DFT results

Q: What does HISS give for a sheet of W$_{3}$Mo$_{2}$S$_{6}$Se$_{4}$ (Cm, No. 8) (1-layer-thick film)?
A: The EA is 3.9 eV.

Q: What does r2SCAN+D3(BJ) give for SiBiTe$_{3}$ (P$\bar{3}$1m, No. 162)?
A: The elastic stiffness c33 is 24.24 GPa, the elastic stiffness c44 is 8.27 GPa and the Poisson's ratio (Voigt–Reuss–Hill average) is 0.267.

Q: What does DFT-r2SCAN give for a neutral S vacancy (VS) (site 3 of 5) in Cd$_{6}$HgS$_{5}$Se$_{2}$ (R3m, No. 160) (42-atom cell, chemical potentials of the pure elements)?
A: The E$_{form}$ is 3.1 eV.

Task: estimate the r2SCAN+rVV10 result for an As-on-Te substitution (AsTe) in CaLaCuSe$_{2}$Te (Cmcm, No. 63) (sublattice concentration 1/6).
Answer: substitution energy 1.4 eV

Q: What does DFT-HSE06 give for Ga$_{4}$NPAs$_{2}$ (Amm2, No. 38)?
A: The calculated largest E$_{g}$ near the Fermi energy is 0.202 eV and the calculated HOMO-LUMO gap is 0.202 eV.

Q: What does DFT-PBEsol give for zinc-blende CdS (F-43m) (remark: doubtful)?
A: The average high-frequency dielectric constant is 6.641 and the orientationally averaged refractive index in the long-wavelength limit is 2.577.
When CdS (F-43m) is measured, the electronic permittivity is 5.27 (zincblende) and the refractive index is 2.5 (hawleyite, at 589 nm).

Task: estimate the DFT-PBEsol result for F substituting for O in Fr2NiO2 (I4/mmm) (1 in 10).
Answer: calculated largest E$_{g}$ near the Fermi energy 0.800 eV and calculated HOMO-LUMO gap 0.000 eV

Task: estimate the PET-OMat-S (machine-learned potential) result for Ga5AlPNAs4 (Cm).
Answer: E$_{f}$ -0.3 eV atom⁻¹

Task: estimate the DSH result for Br6KRb5 (Cm).
Answer: calculated band gap E$_{g}$ 7.5 eV

Task: estimate the DFT-HSE06 result for the (100) surface of BaMgBiF (P4/nmm) (11.6 Å film).
Answer: EA 2.4 eV

Task: estimate the DFT-PBEsol result for EuHCl (P4/nmm, No. 129).
Answer: maximum local spin moment 6.635 Bohr magnetons

Task: estimate the DFT-HSE06 result for a neutral P vacancy (VP) (next to 4 Al) in gallium aluminum phosphide (GaAl$_{3}$P$_{4}$) (Amm2, No. 38) (32-atom cell, chemical potentials of the pure elements) (remark: doubtful: it includes the strain energy of another functional's geometry).
Answer: E$_{form}$ 4.7 eV

Task: estimate the DFT-PBEsol result for a Sr-on-La substitution (SrLa) (next to 3 As and 3 Se) in La$_{8}$As$_{4}$PSe$_{3}$ (R$\bar{3}$m, No. 166) (sublattice concentration 1/16).
Answer: substitution energy 0.4 eV

Task: estimate the PET-MAD-S 1.6 (machine-learned potential) result for Se substituting for Br in Cs2TaBrI5 (I4mm) (1 in 4).
Answer: substitution energy 0.1 eV

Q: What does r2SCAN+rVV10 give for potassium sodium zinc oxide (KNaZnO$_{2}$) (C2/c, No. 15)?
A: The calculated minimum direct band gap is 2.379 eV.

Task: estimate the DFT-PBEsol result for the (11$\bar{2}$0) surface plane of SrMgZn intermetallic (P$\bar{6}$m2, No. 187) (slab thickness = 4.8 Å).
Answer: average nearest-neighbor distance ⟨d$_{NN}$⟩ 2.890 Å, geometric slab thickness excluding atomic radii 3.020 Å and shortest interatomic distance 2.711 Å

Q: What does DFT-PBEsol give for an In-on-Pd substitution (InPd) in PtPdNi$_{6}$ intermetallic (P4/mmm, No. 123) (sublattice concentration 1/4)?
A: The density of electronic states g(E) within roughly 0.4 eV on either side of the Fermi level is 1.465 states/eV per atom, the spin polarisation in the vicinity of the Fermi level is -53.65 %, the net μ$_{spin}$ per cell is 17.06 Bohr magnetons and the maximum local spin moment is 0.704 Bohr magnetons.

Q: What does DFT (LDA) give for an O-on-N substitution (ON) (next to 2 Hf and 4 Ti) in hafnium titanium nitride (Hf$_{3}$TiN$_{4}$) (P4/mmm, No. 123) (sublattice concentration 1/16) (remark: doubtful: it includes the strain energy of another functional's geometry)?
A: The substitution energy is -1.3 eV.

Task: estimate the r2SCAN+rVV10 result for the (1 0 0) surface plane of FePt$_{4}$Ni$_{4}$ intermetallic (I4/mmm, No. 139) (slab thickness = 7.8 Å).
Answer: work function Φ 4.8 eV

Task: estimate the DFT (LDA) result for a neutral Ag vacancy (VAg) (site 3 of 4) in Ag$_{7}$Al intermetallic (P4/mmm, No. 123) (Ag-rich environment, 32 atoms per supercell) (remark: doubtful: it includes the strain energy of another functional's geometry).
Answer: E$_{form}$ 1.2 eV

Task: estimate the DFT-HSE06 result for the (0 1 0) surface plane of gold antimonide (Au$_{3}$Sb$_{2}$) (Pbam, No. 55) (slab thickness = 8.4 Å) (remark: doubtful: it includes the strain energy of another functional's geometry).
Answer: surface formation energy 0.4 J m-2

Task: estimate the DFT-PBEsol result for the (1 0 0) surface plane of lanthanum tin oxide (La$_{4}$Sn$_{2}$O) (I4/mmm, No. 139) (slab thickness = 7.2 Å).
Answer: density of electronic states g(E) within roughly 0.2 eV on either side of the Fermi level 1.297 states/eV per atom

Q: What does DFT-PBEsol give for the (11-20) surface of CaNbB4 (P6/mmm) (9.3 Å film)?
A: The density of electronic states g(E) within roughly 0.2 eV on either side of the Fermi level is 0.378 states/eV per atom.

Task: estimate the HSE12 result for the (0 0 1) surface plane of lutetium niobium oxide (LuNbO$_{4}$) (C2/m, No. 12) (slab thickness = 13.5 Å).
Answer: calculated band gap E$_{g}$ 5.3 eV

Task: estimate the DFT-PBEsol result for a Hf-on-Cu substitution (HfCu) in wurtzite-stannite Cu$_{2}$CdSiS$_{4}$ (sublattice concentration 1/8).
Answer: calculated largest E$_{g}$ near the Fermi energy 0.571 eV and calculated HOMO-LUMO gap 0.000 eV
Measurements on undoped Cu2CdSiS4 (wurtz-stannite, Pmn21) find a band gap of 2.45 eV (300 K, indirect).

Task: estimate the DFT-PBEsol result for monoclinic WO3 (P21/c).
Answer: E$_{f}$ -2.2 eV atom⁻¹
In the lab, WO3 (P21/c) shows a formation enthalpy of -840 kJ/mol (yellow, 298 K).

Task: estimate the PBEsol+SOC result for magnesium boride (MgB$_{4}$) (Pnma, No. 62).
Answer: calculated largest E$_{g}$ near the Fermi energy 0.339 eV and calculated HOMO-LUMO gap 0.339 eV

Q: What does LAK give for FeSi-type RuSi (P2$_{1}$3, No. 198)?
A: The calculated largest E$_{g}$ near the Fermi energy is 0.393 eV and the calculated HOMO-LUMO gap is 0.393 eV.
When it is measured, the band gap is 0.31 eV (activated resistivity).

Q: What does rVV10 give for a sheet of Zr3VS8 (R-3m) (1 layer)?
A: The net magnetization is 0.1 μB per atom.

Q: What does DFT-r2SCAN give for neutral antisite In on the Ga sublattice (InGa) (site 2 of 2) in indium gallium aluminum antimonide (InGa$_{2}$Al$_{3}$Sb$_{6}$) (Cm, No. 8) (36-atom cell, chemical potentials of the pure elements)?
A: The E$_{form}$ is 0.1 eV.

Task: estimate the DFT-r2SCAN result for a neutral Ba vacancy (VBa) in barium indium oxide (BaInO$_{3}$) (Pm$\bar{3}$m, No. 221) (35-atom supercell).
Answer: average displacement of first-nearest-neighbor atoms away from the defect site 0.183 Å and max. displacement of host atoms 0.204 Å

Task: estimate the DFT-r2SCAN result for CdIn2GeO6 (R3).
Answer: a 5.399 Å and lattice constant c 14.35 Å